DFT results

Task: estimate the rev-vdW-DF2 result for ScPd2Ga (space group P4/mmm).
Answer: volume 16.3 Å³ per atom
In experiments on ScPd2Ga (Fm-3m), the volume is 15.97 Å³/atom (diffraction).

Q: What does DFT (PBEsol) give for YMnNiGe2 (space group F222)?
A: The volume is 16.2 Å³ per atom.

Task: estimate the PET-OMat-S (machine-learned potential) result for GaB$_2$N$_2$P (space group I$\bar{4}$m2).
Answer: volume 9.7 Å³ per atom

Task: estimate the r2SCAN+SOC result for WNb₂CN₂ (space group Pm).
Answer: volume 10.8 Å³ per atom

Q: What does MACE-MPA-0 (machine-learned potential) give for NiCu$_3$Al$_4$ (space group P4/mmm) (remark: doubtful: it relaxed to a cell whose proportions differ from the given one's by over 8%)?
A: The volume is 12.9 Å³ per atom.

Task: estimate the PET-OMAD-S (machine-learned potential) result for AuIn$_2$Ag$_2$Sb (space group R$\bar{3}$m).
Answer: volume 23.0 Å³ per atom

Task: estimate the hybrid DFT (HSE06) result for Ti$_2$PdSb$_3$ (space group P$\bar{4}$m2).
Answer: volume 20.0 Å³ per atom

Task: estimate the DFT (PBEsol) result for Li$_2$SnGeSe$_3$S (space group Cm) (ε$_{biax}$ = +1.6% in the (100) plane).
Answer: volume 23.0 Å³ per atom

Task: estimate the r2SCAN+SOC result for MgY2Rh2 (space group Immm) (at 1.5 GPa).
Answer: volume 20.5 Å³ per atom

Task: estimate the TM result for MgTa$_3$C (space group Pm$\bar{3}$m).
Answer: volume 15.9 Å³ per atom

Task: estimate the hybrid DFT (HSE06) result for AlGa (space group R-3m).
Answer: volume 17.1 Å³ per atom

Q: What does DFT (r2SCAN) give for YSc$_2$In$_3$TeS$_5$ (space group Cm)?
A: The volume is 26.9 Å³ per atom.